Ag2MnSiS3Se [Cm] | r2SCAN (remark: without LO-TO splitting) | highest optical phonon frequency at Γ: 490 cm^-1
zircon-type LaVO4, pressure: 1.5 GPa | r2SCAN (remark: without LO-TO splitting) | highest optical phonon frequency at Γ: 893 cm^-1; vs lab value: LaVO4 (P21/c) at ambient pressure: highest zone-centre phonon = 882 cm⁻¹ (single crystal, polarized Raman)
gamma-TiAl [P4/mmm] | PET-MAD-S 1.6 (machine-learned potential) (remark: without LO-TO splitting) | highest optical phonon frequency at Γ: 334 cm^-1
YPt [Cmcm] | r2SCAN (remark: without LO-TO splitting) | highest optical phonon frequency at Γ: 171 cm^-1
Cs2CdGeS4 [I-4] | r2SCAN (remark: without LO-TO splitting) | highest optical phonon frequency at Γ: 373 cm^-1
Mg4IrCu [I422], pressure: 10 GPa | HSE06 (remark: without LO-TO splitting) | highest optical phonon frequency at Γ: 352 cm^-1
W2TaMo3 [P2/m] | EAM (force field) (remark: without LO-TO splitting) | highest optical phonon frequency at Γ: 256 cm^-1
wurtzite MgTe, under +4.5% shear between [11-20] and [1-100] | AM05 (remark: without LO-TO splitting) | highest optical phonon frequency at Γ: 258 cm^-1
Zr2GaSb3 [P-4m2] | HSE06 (remark: without LO-TO splitting) | highest optical phonon frequency at Γ: 205 cm^-1
LaNiO2 [P4/mmm] | LDA (remark: without LO-TO splitting) | highest optical phonon frequency at Γ: 560 cm^-1
Sr2PdPt [R3m], on the lattice of Sr2PdCu | PET-MAD-S 1.6 (machine-learned potential) (remark: without LO-TO splitting) | highest optical phonon frequency at Γ: 220 cm^-1
Ga4N3As [Pmm2] | HSE06 (remark: without LO-TO splitting) | highest optical phonon frequency at Γ: 618 cm^-1
Li2InGaSe4 [I-4] | PBEsol (remark: without LO-TO splitting) | highest optical phonon frequency at Γ: 357 cm^-1
ordered Cd0.75Zn0.25O [Pm], under +5.4% shear between [001] and [010] | PET-OMAD-S (machine-learned potential) (remark: without LO-TO splitting) | highest optical phonon frequency at Γ: 496 cm^-1
SnZrSe4 [I-4] | PBEsol (remark: without LO-TO splitting) | highest optical phonon frequency at Γ: 266 cm^-1
ScAu4 [I4/m], +2.4% uniaxial strain along [110] | SG4 (remark: without LO-TO splitting) | highest optical phonon frequency at Γ: 229 cm^-1